crystal  space group  case  method  remark  result  experiment
rhombohedral Al2B3As5  R3m  -  PET-OMat-S (machine-learned potential)  -  wavenumber of the lowest-lying optical phonon at the Brillouin zone centre (negative if imaginary) 53.57 cm^-1  -
trigonal Ti2MoWFe8  P3m1  -  PBEsol  doubtful  mass per unit volume 9.689 g/cm3; mean nearest-neighbor separation 2.410 Å; unit cell dimension a 4.628 Å; c-axis lattice parameter 7.598 Å; mean bond length between the Ti site and its 16 nearest neighbours 2.745 Å  -
tetragonal CaSrZr2O6  P4/mmm  at 5 GPa  PET-OMAD-S (machine-learned potential)  -  atomic volume 13.5 A^3/atom  -
rhombohedral LiNiOS  R3m  at 8 GPa  PBEsol  -  mean density of states in a window of roughly ±0.2 eV centred on EF 0.522 states/eV per atom; mean Fermi speed 2.953 10⁵ m/s  -
trigonal Al2NP  P3m1  -  PBE  -  elastic stiffness c44 51.84 GPa; ν_VRH 0.278; Vickers hardness HV from an empirical formula 8.765 GPa; longitudinal acoustic velocity (polycrystalline average) 8.370 km/s; transverse wave speed cT in a polycrystalline solid 4.645 km/s; Debye temperature derived from elastic moduli 620.9 K  -
trigonal Sn3Ge5  P3m1  -  GFN1-xTB (tight binding)  -  atomic volume 27.3 A^3/atom  -
monoclinic HfTi3Si4  Pm  -4.5% biaxial strain in the (001) plane, other dimensions held  LDA  -  computed energy band gap 0.00 eV  -
orthorhombic HfSnO4  Cmmm  -1.2% uniaxial strain along [100]  PBEsol  -  wavenumber of the lowest-lying optical phonon at the Brillouin zone centre (negative if imaginary) 114.0 cm^-1  -
indium monoselenide  -  two-dimensional crystal, -2% biaxial strain in its plane  PBE  -  computed energy band gap 1.73 eV  -
cubic MnRhNiGe  F-43m  on the lattice of MnRhNiSn  r²SCAN  -  net magnetization 1.32 μB per atom  -
Pt2Pd2GeSi3  Pm  -  r²SCAN  -  mean density of states in a window of roughly ±0.2 eV centred on EF 0.239 states/eV per atom  -
orthorhombic BaSrZr2O6  Amm2  -1.2% uniaxial strain along [001]  LDA  -  electron band mass 0.55 m₀  -
LiAlC2O6  R-3  -  MACE-MPA-0 (machine-learned potential)  without LO-TO splitting  top zone-centre optical mode 1378 cm^-1  -
hexagonal Al2TeSe  P-6m2  -  r2SCAN+D4  -  electron band mass 0.48 m₀  -
hexagonal tantalum ditelluride  P6_3/mmc  -  r2SCAN+D3(BJ)  -  mean density of states in a window of roughly ±0.2 eV centred on EF 0.879 states/eV per atom  -
rhombohedral RuNiGe4  R-3m  -  PET-OMat-S (machine-learned potential)  -  elastic stiffness c44 25.13 GPa  -
orthorhombic Ge2ZrTiO6  Pmm2  -  PBEsol  -  formation energy from the elements -2.26 eV per atom  -
rhombohedral CdZnSSe  R3m  -  PET-OMat-S (machine-learned potential)  -  atomic volume 24.8 A^3/atom  -
rhombohedral CrVO3  R32  -  revTPSS  -  highest spin moment of any atom 2.653 μB  -
B2 LaMg  Pm-3m  -  PBE+D3  -  formation energy from the elements -0.11 eV per atom  formation enthalpy -24.3 kJ/mol (298 K)
hexagonal barium titanium sulfide  P6_3/mmc  +1% uniaxial strain along [1-100]  SevenNet-0+D3(BJ) (machine-learned potential)  -  atomic volume 22.4 A^3/atom  unstrained BaTiS3 (P63/mmc): volume 22.92 Å³/atom (diffraction)
ferroelectric LiNbO3  R3c  -  SevenNet-0+D3(BJ) (machine-learned potential)  -  wavenumber of the lowest-lying optical phonon at the Brillouin zone centre (negative if imaginary) 135.4 cm^-1  -
hexagonal cesium cadmium bromide  P6_3/mmc  -  LDA  doubtful  harmonic mean of the directional hole effective masses 0.831 m₀  -
LaYIn2O6  P3m1  at 3 GPa  r²SCAN  -  atomic volume 13.3 A^3/atom  -